With r2SCAN, we obtain for the (100) surface of CoPdGe [P4/nmm] (8.9 Å film) a magnetic moment of 0.3 μB/atom. Calculations on Ce2NAs [R-3m] with PET-OMat-S (machine-learned potential) yield a polycrystalline shear modulus in the Voigt-Reuss-Hill approximation of 48.58 GPa, a Young's modulus (Voigt–Reuss–Hill average) of 124.8 GPa, a stiffness matrix element C11 of 148.6 GPa, a stiffness matrix element C12 of 63.83 GPa, a stiffness matrix element C13 of 72.45 GPa and a stiffness matrix element C33 of 156.7 GPa. With CHGNet 0.3.0 (machine-learned potential), we obtain for orthorhombic MnP (manganese phosphide) [Pnma] a cell volume per atom of 12 Å³ per atom. Experiment gives it a volume of 12.34 Å³/atom (diffraction). With HSE06@PBE, we obtain for a sheet of ZrSSe [P3m1] (2 layers) a calculated band gap Eg of 1.4 eV. As measured, ZrSSe (P-3m1) has a band gap of 1.46 eV (single crystal, n-type, approximate). Calculations on hexagonal TiO (titanium monoxide) [P-62m] with r2SCAN (remark: doubtful: it includes the strain energy of another functional's geometry) yield a formation energy per atom of -2.8 eV atom⁻¹. Experimentally, TiO (phase not stated) has a formation enthalpy of -542.7 kJ/mol (298.15 K). With r2SCAN, we obtain for a (100)-oriented surface of tetragonal ordered Sn0.5Ge0.5O2 [I-4m2] (t_film = 7.8 Å) a calculated lowest direct bandgap of 2.498 eV. Calculations on a neutral arsenic vacancy defect (site 2 of 4) in triclinic GaAl7As4Sb4 [P1] (32-atom supercell, elemental reference states) with PET-OMat-S (machine-learned potential) yield an energy of formation of 3.1 eV. Calculations on a neutral Ga-on-Sb antisite (site 1 of 6) in Ga2AlSb3 [P3m1] (36-atom cell) with r2SCAN+D4 (remark: doubtful: the moment doesn't fit the electron count, so bands are partly filled on this k-mesh) yield a total spin moment per cell of 0.625 μ_B and a max. atomic spin moment ms of 0.042 μ_B. With PET-OMat-S+D3(BJ) (machine-learned potential), we obtain for a neutral cesium vacancy defect (next to 2 Br, 4 Cl, 4 Cs, 2 I and 2 Rb) in orthorhombic Cs3Rb3Cl3IBr2 [Cmm2] (36-atom supercell, elemental reference states) an energy of formation of 3.0 eV. With PBEsol, we obtain for the (110) surface of FePt2Ni [Pmmm] (8.6 Å film) a near-Fermi-level density of states (DOS, window half-width ≈ 0.2 eV) of 1.112 states/eV per atom, a spin polarization near EF of -46.26 % and a max. atomic spin moment ms of 3.094 μ_B. Calculations on 4H-germanium with HSE06 yield a calculated largest energy gap near the Fermi level of 0.550 eV and a calculated energy separation between the highest filled and lowest empty states of 0.550 eV. Calculations on a substitutional nitrogen impurity at the oxygen site (site 6 of 6) in tetragonal ordered W0.75Mo0.25O3 [P4] (8.33% N substitution) with HSE06 yield a calculated largest energy gap near the Fermi level of 0.623 eV, a calculated energy separation between the highest filled and lowest empty states of 0.623 eV, a total spin moment per cell of 1 μ_B and a max. atomic spin moment ms of 0.551 μ_B. Calculations on orthorhombic YScInN3 [Amm2] with r2SCAN yield an electron effective mass m* of 0.33 m₀. With LDA, we obtain for monoclinic SiGeN2O [P2_1] a formation energy per atom of -1.4 eV atom⁻¹. Calculations on a sheet of BiSb3O4Br4 with PBEsol yield a calculated largest energy gap near the Fermi level of 1.719 eV and a calculated energy separation between the highest filled and lowest empty states of 1.719 eV. Calculations on a substitutional mercury impurity at the scandium site (site 3 of 3) in orthorhombic ordered In0.25Sc0.75N [Pmm2] (+2% biaxial strain in the (001) plane ({10-10} of the parent hexagonal lattice), 1 in 12 substituted) with MACE-MPA-0 (machine-learned potential) yield a substitutional energy of 6.4 eV.